DFT results

compound & space group & case & functional & remark & vacuum work function [eV] & experiment \\
\hline
LaFeSi & P4/nmm & (100) surface, d_slab = 8.1 Å & PBEsol & - & 3.3 & LaFeSi (P4/nmm): work function 3.2 eV (powder) \\
HfPtSi2 & Pmn2_1 & (100) surface, d_slab = 8.2 Å & LDA & - & 4.5 & - \\
orthorhombic CuSe2 & - & (100) surface, d_slab = 5.1 Å & revPBE & - & 4.9 & - \\
lautite (CuAsS) & Pnma & (001) surface, d_slab = 8.0 Å & PBE+D4 & - & 4.8 & - \\
L12 Pt3Al & - & (111) surface, d_slab = 4.5 Å & PBE & - & 5.2 & - \\
Hf2S & P63/mmc & (10-10) surface, 5.9 Å film & PBE & - & 4.0 & - \\
rhombohedral Ni3S2 & - & (0001) surface, d_slab = 9.3 Å & PBEsol & - & 5.3 & - \\
W2MoReSe4S4 & - & 2D slab & r2SCAN & - & 3.9 & - \\
RuIrSi4 & R-3m & (11-20) surface, 8.0 Å film & LDA & - & 4.9 & - \\
EuPd2Si2 & I4/mmm & (100) surface, d_slab = 4.2 Å & PBEsol & - & 4.0 & - \\
ordered GeSe1.5S0.5 & - & 2D slab & PBE & doubtful & 5.7 & - \\
Nb2CS2 & - & substitutional P on the S site in a sheet, 25% P doping & PBEsol & doubtful & 6.0 & - \\
Nb5Te4 & I4/m & (001) surface, d_slab = 5.5 Å & LDA & - & 4.1 & - \\
Fe2Ni & Immm & (010) surface, d_slab = 6.8 Å & PBEsol & - & 4.6 & - \\
NbWSi4 & C2/m & (100) surface, d_slab = 12.0 Å & PBE & - & 4.4 & - \\
MoSSe & - & substitutional Bi on the Mo site (next to 4 S and 2 Se) in a sheet, 25% Bi doping & SCAN & - & 5.5 & - \\